{"formula": "orthorhombic Co5Fe6Ni", "sg": "Pmmm, #47", "xc": "MEAM (force field)", "V/N [Å³ per atom]": 11.6}
{"formula": "Ac2ZnSn", "sg": "Fm-3m", "case": "+1% biaxial strain in the (001) plane, other dimensions held", "xc": "r2SCAN", "density of states N(E) averaged over approximately E_F ± 0.2 eV [states/eV per atom]": 0.802, "mean Fermi velocity ⟨v_F⟩ [10⁵ m/s]": 4.005, "energy difference ΔE with respect to the unstrained lattice [meV per atom]": 2.075, "mean in-plane stress σ_∥ (positive = tensile) [GPa]": 0.962}
{"formula": "hexagonal Al9MnVZn", "sg": "P-6m2, #187", "xc": "PBE", "density of states N(E) averaged over approximately E_F ± 0.4 eV [states/eV per atom]": 0.525, "spin polarization ratio near the Fermi energy [%]": -14.87, "max. atomic spin moment m_s [Bohr magnetons]": 1.763}
{"formula": "HfTi3Si4", "sg": "Pmmm", "xc": "PBEsol", "formation energy per atom [eV atom⁻¹]": -0.59}
{"formula": "monoclinic ordered GeS0.25Se0.5Te0.25", "sg": "Pm, #6", "xc": "rev-vdW-DF2", "V/N [Å³ per atom]": 24.3}
{"formula": "tetragonal Co3FeMnNi3", "sg": "P4mm, #99", "case": "+4.5% uniaxial strain along [001]", "xc": "PBEsol", "V/N [Å³ per atom]": 10.7}
{"formula": "monoclinic CrMoSi2", "sg": "P2_1, #4", "case": "-2.4% biaxial strain in the (001) plane, other dimensions held", "xc": "PBE", "remark": "doubtful", "max. atomic spin moment m_s [Bohr magnetons]": 1.149}
{"formula": "triclinic CuMnO2", "sg": "P-1, #2", "case": "+4.5% biaxial strain in the (001) plane, other dimensions held", "xc": "PBEsol", "mean nearest-neighbour distance [Å]": 1.865, "smallest first-neighbour distance of manganese [Å]": 1.939, "longest center-to-vertex distance in the Mn coordination polyhedron [Å]": 1.959}
{"formula": "rhombohedral ScAlO3 (scandium aluminate)", "sg": "R32, #155", "case": "R3 order with 43% unlike pairs", "xc": "HSEsol", "computed energy gap [eV]": 6.21}
{"formula": "γ-VH2", "sg": "Fm-3m", "xc": "LDA", "density of states N(E) averaged over approximately E_F ± 0.2 eV [states/eV per atom]": 0.451, "mean Fermi velocity ⟨v_F⟩ [10⁵ m/s]": 3.592}
{"formula": "rock-salt thallium bromide", "sg": "Fm-3m, #225", "xc": "PET-OMAD-S (machine-learned potential)", "remark": "without LO-TO splitting", "highest optical phonon frequency at Γ [cm-1]": 60, "observed": "TlBr (Pm-3m): zone-centre TO phonon = 43 cm⁻¹ (table mostly at 300 K)"}
{"formula": "inverse perovskite Ba3OPb", "case": "-2.4% biaxial strain in the (001) plane", "xc": "PBEsol", "energy difference ΔE with respect to the unstrained lattice [meV per atom]": 10.92, "mean in-plane stress σ_∥ (positive = tensile) [GPa]": -2.356}
{"formula": "rhombohedral ordered Mg0.5Cd0.5SnO3", "sg": "R3, #146", "case": "+3.6% shear strain between [11-20] and [0001]", "xc": "PBE", "electron effective mass m* [m0]": 0.22}
{"formula": "orthorhombic CsF5Mn", "sg": "Pmc2_1, #26", "xc": "r2SCAN", "net magnetization [Bohr magnetons per atom]": 0.43}
{"formula": "KMnInF6", "sg": "Imma", "xc": "PBE+U", "max. atomic spin moment m_s [Bohr magnetons]": 4.670}
{"formula": "hexagonal LuMnSi3", "sg": "P6_3/mmc, #194", "xc": "PBE", "formation energy per atom [eV atom⁻¹]": -0.44}
{"formula": "trigonal ordered Hf0.5Zr0.5S2", "sg": "P-3m1, #164", "case": "-3% uniaxial strain along [1-100]", "xc": "PBE+D3(BJ)", "electron effective mass m* [m0]": 0.50}
{"formula": "trigonal CdMnTe2", "sg": "P-3m1, #164", "case": "-3% uniaxial strain along [0001], other dimensions held", "xc": "LDA", "remark": "doubtful", "energy difference ΔE with respect to the unstrained lattice [meV per atom]": 4.654}
{"formula": "orthorhombic BN (boron nitride)", "sg": "Fmm2, #42", "case": "+1.5% biaxial strain in the (010) plane", "xc": "LDA", "minimum optical phonon frequency ω_min at the Γ point (imaginary modes negative) [cm-1]": 738.7}
{"formula": "orthorhombic AgAuNi2", "sg": "Pmm2, #25", "xc": "MACE-MPA-0 (machine-learned potential)", "minimum optical phonon frequency ω_min at the Γ point (imaginary modes negative) [cm-1]": 77.12}
{"formula": "orthorhombic BaInSi2Ta", "sg": "Cmmm, #65", "xc": "vdW-DF-cx", "computed energy gap [eV]": 0.00}
{"formula": "Ga5Al3Se8", "sg": "P3m1", "xc": "PBE+D3(BJ)", "c13 [GPa]": 10.01, "c33 [GPa]": 36.50, "c44 [GPa]": 9.31, "Poisson's ratio (Hill)": 0.246}
{"formula": "tetragonal zinc fluoride", "case": "at 2.5 GPa", "xc": "HSE06@PBE", "computed E_g^dir [eV]": 6.149, "observed": "ZnF2 (P42/mnm) at ambient pressure: band gap = 7.0 eV"}
{"formula": "zinc-blende niobium nitride", "xc": "PBE", "V/N [Å³ per atom]": 13.5, "observed": "NbN (Fm-3m): volume = 10.47 Å³/atom (diffraction)"}
{"formula": "monoclinic ordered W0.5Mo0.5S0.75Te1.25", "sg": "Pm, #6", "xc": "rev-vdW-DF2", "formation energy per atom [eV atom⁻¹]": -0.42}
{"formula": "monoclinic ordered Hf0.5Ti0.5Cl4", "sg": "P2, #3", "xc": "PBE+D3(BJ)", "unit-cell parameter a [Å]": 6.050, "unit-cell edge length b [Å]": 7.315, "cell length c [Å]": 6.218, "density [g/cc]": 3.236, "mean nearest-neighbour distance [Å]": 2.317, "β (conventional cell) [°]": 108.0}
{"formula": "hexagonal ordered Ge0.5Si0.5O2", "sg": "P6_3, #173", "case": "-1% biaxial strain in the (0001) plane", "xc": "PBE", "energy difference ΔE with respect to the unstrained lattice [meV per atom]": 1.009, "mean in-plane stress σ_∥ (positive = tensile) [GPa]": -0.742}
{"formula": "VTe2", "case": "sheet, +0.75% uniaxial strain in its plane, at right angles to a shortest lattice vector", "xc": "LDA", "vacuum work function [eV]": 4.93}
{"formula": "rhombohedral CuO6Sn2Zn", "sg": "R3, #146", "xc": "SevenNet-l3i5 (machine-learned potential)", "minimum optical phonon frequency ω_min at the Γ point (imaginary modes negative) [cm-1]": 98.52}
{"formula": "tetragonal YNbO4 (yttrium niobate)", "sg": "P-4m2, #115", "case": "at 8 GPa", "xc": "PBEsol", "volumetric change [%]": -3.982}
{"formula": "monoclinic Be3MgO4", "sg": "Pm, #6", "xc": "LDA", "bulk modulus K [GPa]": 192}
{"formula": "tetragonal Cd2N2Zn", "sg": "I4/mmm, #139", "xc": "PBEsol", "V/N [Å³ per atom]": 14.5}